DFT results

Ag2Pd5Te [No. 107], +2.4% [001] uniaxial strain by SevenNet-0 (machine-learned potential) => V/N 17.0 Å³ per atom
rock-salt CdTe, +0.75% biaxial strain parallel to (110) by MS-B86bl => V/N 28.2 Å³ per atom [measured: unstrained CdTe (F-43m): volume 34.01 Å³/atom (diffraction)]
wurtzite AlP [P63mc], -1.5% biaxial strain in the (0001) plane by GFN1-xTB (tight binding) => V/N 21.0 Å³ per atom
C7H8S [No. 4] by r2SCAN+rVV10 => V/N 10.2 Å³ per atom
gittinsite (ZrCaSi2O7) by DFT-PBEsol => V/N 12.4 Å³ per atom [measured: volume 12.38 Å³/atom (diffraction)]
CuLaSe [No. 129] by DFT-r2SCAN => V/N 25.3 Å³ per atom
C14H24N2NiO15P4 [No. 15], pressurized to 4 GPa by rVV10 => V/N 8.3 Å³ per atom [measured: C14H24N2NiO15P4 (C2/c) at ambient pressure: volume 9.56 Å³/atom (293 K, diffraction)]
CuLaGe [No. 187], +0.75% biaxial strain parallel to (0001) by DFT-r2SCAN => V/N 22.3 Å³ per atom
AlCr2TiC2 [No. 194], -1% [0001] uniaxial strain by DFT-PBEsol => V/N 10.6 Å³ per atom
Hf7Pb2O16 [No. 148] by SevenNet-0 (machine-learned potential) => V/N 12.8 Å³ per atom
Zn3Sn [No. 221] by DFT (LDA) => V/N 16.6 Å³ per atom
Ba4GeBr10 [No. 87] by AM05 => V/N 34.8 Å³ per atom